Simulation summary

When Sb substituting for Si in Ti3Co3GeSi2 (P-62m) (16.7% Sb) is calculated with r2SCAN, the D(E) averaged from about 0.4 eV below to about 0.4 eV above EF is 0.678 states/eV per atom. We ran MACE-MPA-0 (machine-learned potential) on a neutral Se-on-S antisite (site 2 of 3) in Zn2SSe (P3m1) (48-atom cell, from the pure elements) and found that its defect formation energy is 0.2 eV. We ran WC on ferroelectric LiNbO₃ and found that its mean atomic volume is 11 A^3/atom. In the lab, it shows a volume of 10.63 Å³/atom (293 K, diffraction). When rhombohedral GaInTe₂ (R3̄m) is calculated with PET-MAD-S 1.6 (machine-learned potential), the mean atomic volume is 28 A^3/atom. We ran PET-MAD-S 1.6 (machine-learned potential) on hexagonal BiLi₃ (P6₃/mmc) and found that its mean atomic volume is 21 A^3/atom. When the (001) surface plane of CsGaS₂-mC16 (16.6 Å slab) is calculated with HSE06@PBE, the EA is 2.3 eV. We ran PBE on Lu(Y) in tetragonal Ge₂MgY₂ (P4/mbm) (1 in every 12 substituted) and found that its D(E) averaged from about 0.4 eV below to about 0.4 eV above EF is 0.318 states/eV per atom. When rhombohedral AlO₃Y (R3̄c) is calculated with LDA, the mean atomic volume is 10 A^3/atom. Experimentally, AlO3Y (P63/mmc) has a volume of 12.34 Å³/atom (diffraction). We ran PBEsol on In(Sn) in cubic K₂O₃Sn₂ (1 in every 8 substituted) (remark: doubtful) and found that its total spin magnetic moment of the cell is 0.406 μ_B and its max. atomic spin moment ms is 0.087 μ_B. We ran r2SCAN on C(N) in wurtzite AlN (P6₃mc) (x_C = 25%) and found that its a-axis lattice constant is 3.107 angstrom, its unit-cell edge length c is 5.189 angstrom, its average bond length at the dopant site (4 nearest neighbors) is 1.997 angstrom and its ΔV_atom/V_atom is 4.452 %. When NbW2MoSi8 (Cmmm) is calculated with PBEsol, the mean atomic volume is 14 A^3/atom. We ran PBEsol on the (100) surface of tetragonal LaVO4 (I41/amd) (11.3 Å film) (remark: doubtful: it includes the strain energy of another functional's geometry) and found that its surface energy is 0.5 J/m². When 1T-NbS₂ is calculated with PBEsol, the D(E) averaged from about 0.2 eV below to about 0.2 eV above EF is 0.546 states/eV per atom and the average electron speed at the Fermi level is 4.842 10⁵ m/s. We ran PBE on the (001) surface of BaAg2SnS4 (I222) (4.2 Å film) and found that its surface energy is 0.2 J/m². When orthorhombic Mn₃Sb₂Ta₃ (Pmm2) is calculated with PBE, the mean atomic volume is 17 A^3/atom. When AlB2-type B₂Hf (P6/mmm) is calculated with PBEsol, the formation energy per atom is -1.1 eV atom⁻¹. When it is measured, the formation enthalpy is -328.9 kJ/mol (hexagonal, 298 K). We ran optB88-vdW on the (100) surface plane of tetragonal Ir₃V (I4/mmm) (9.5 Å slab) and found that its computed E_gap is 0.0 eV. We ran LDA on Cl substituting for S in marcasite FeS2 (Pnnm) (1 in 16) and found that its a-axis lattice constant is 4.391 angstrom, its unit-cell edge length b is 5.328 angstrom, its unit-cell edge length c is 3.331 angstrom, its average bond length at the dopant site (4 nearest neighbors) is 2.315 angstrom and its ΔV_atom/V_atom is 1.483 %. When cubic perovskite F₃MnRb is calculated with PBEsol, the a-axis lattice constant is 4.224 angstrom. In the lab, it shows a = 4.25 Å. When orthorhombic B₂FeNi (Pmn2₁) is calculated with PBE, the a-axis lattice constant is 3.075 angstrom, the unit-cell edge length b is 5.195 angstrom, the unit-cell edge length c is 3.960 angstrom, the density ρ is 7.149 g/cm^3, the mean nearest-neighbour distance is 1.966 angstrom and the min. internuclear distance is 1.846 angstrom. We ran r²SCAN+rVV10 on Pt(Fe) in tetragonal FeLiP (P4/nmm) (1 in every 8 substituted) (remark: doubtful: it includes the strain energy of another functional's geometry) and found that its substitution energy E_sub is -0.6 eV. We ran HSE06 on the (010) surface plane of orthorhombic O₂Ti (Pnma) (3.7 Å slab) and found that its computed E_gap is 5.1 eV. In experiments on O2Ti (TiO2(B)), the band gap is 3.0 eV (n-type). When rhombohedral AlO₆Sc₂Y (R3) is calculated with MACE-MPA-0+D3(BJ) (machine-learned potential), the θD^el is 631.7 K. When neutral V(O) (4-fold site) in rhombohedral KLiO₆Ta₂ (R3) (30-atom host supercell) is calculated with r²SCAN+D3(BJ)-ATM (remark: doubtful: the moment doesn't fit the electron count, so bands are partly filled on this k-mesh), the total spin magnetic moment of the cell is 1.049 μ_B and the max. atomic spin moment ms is 0.058 μ_B. We ran MACE-MPA-0 (machine-learned potential) on MoPb2 (P6222) and found that its formation energy per atom is 0.7 eV atom⁻¹. When the (100) surface plane of monoclinic AlGaInN₃ (C2/m) (7.5 Å slab) is calculated with r2SCAN (remark: doubtful: it includes the strain energy of another functional's geometry), the surface energy is 2.3 J/m². When the (112̄0) surface plane of trigonal As₂BeGe (P3m1) (7.6 Å slab) is calculated with PBEsol, the surface energy is 0.7 J/m². When the (101̄1) surface plane of rhombohedral In₄Te₃ (R3̄m) (7.4 Å slab) is calculated with PBEsol, the WF is 4.2 eV. When Ti(Nb) (next to 6 P) in orthorhombic AsNbPTa (Pmm2) (x_Ti = 12.5%) is calculated with PBEsol, the D(E) averaged from about 0.4 eV below to about 0.4 eV above EF is 0.268 states/eV per atom. When monoclinic O₈ScTa₂Y (P2) is calculated with PBE (remark: doubtful), the effective mass of electrons is 1.81 mₑ. When orthorhombic AlAsGaN (P222₁) is calculated with r2SCAN, the mean atomic volume is 16 A^3/atom. We ran HSE06@PBE on the (010) surface plane of orthorhombic MgO₂Zn (Pmc2₁) (5.6 Å slab) and found that its computed E_gap is 3.8 eV. In the lab, MgO2Zn (alloy, P63mc) shows a band gap of 4.5 eV (film).